## cesium silver sulfide (CsAg3S2) (P-3m1, No. 164)
HSE06 results
calculated minimum direct band gap: 3.26 eV

## Tm3YO6 (Ibca)
HSE06 results
remark: 4f levels left out
calculated minimum direct band gap: 5.62 eV
calculated E_gap with SO coupling: 5.59 eV

## Al2GeTe (I-42d)
HSE06+D3 results
calculated minimum direct band gap: 1.56 eV
density: 4.10 g/cm3
decomposition energy ΔEd (compound minus competing phases): 25 meV/atom

## zinc tin oxide (ZnSn3O7) (Pmn21, No. 31)
HSE06 results
calculated minimum direct band gap: 2.94 eV

## HfTiNb4O8N4 (C2/m, No. 12)
HSE06 results
calculated minimum direct band gap: 3.17 eV
calculated E_gap with SO coupling: 3.17 eV
density: 5.41 g/cm3
decomposition energy ΔEd (compound minus competing phases): 80 meV/atom

## LaGaO3 (Pm-3m)
r²SCAN results
calculated minimum direct band gap: 4.13 eV
experimental value: LaGaO3 (Pnma): band gap 4.4 eV

## orthorhombic Cs2CdI4 (Pnma), no spin
r²SCAN+rVV10 results
calculated minimum direct band gap: 3.35 eV

## CaAlSiH (P3m1, No. 156)
HSE06 results
calculated minimum direct band gap: 1.69 eV

## copper magnesium hafnium oxide (Cu2MgHfO4) (P2/m, No. 10)
HSE06 results
calculated minimum direct band gap: 3.40 eV

## copper aluminum oxide (Cu2AlO3) (Pmmn, No. 59)
r²SCAN+U+rVV10 results
calculated minimum direct band gap: 0.59 eV

## Heusler Fe2TiSi
HSE06 results
calculated minimum direct band gap: 2.11 eV
experimental value: Fe2TiSi (full Heusler L2_1, Fm-3m): band gap 0.4 eV (film, 300 K, optical absorption)

## cesium erbium oxide (CsErO2) (I-42d, No. 122)
PBE0 results
remark: 4f levels left out
calculated minimum direct band gap: 5.25 eV

## NiB4O7 (P6522)
r²SCAN+U results
calculated minimum direct band gap: 3.79 eV

## CaAl9Bi2Sb7Te (R3m, No. 160)
HSE06 results
calculated minimum direct band gap: 1.13 eV

## LiZr2Rh2CuSn2 (R3m)
HSE06 results
calculated minimum direct band gap: 0.86 eV

## Ga4GeSb2Se (I-42m, No. 121)
HSE06 results
calculated minimum direct band gap: 0.71 eV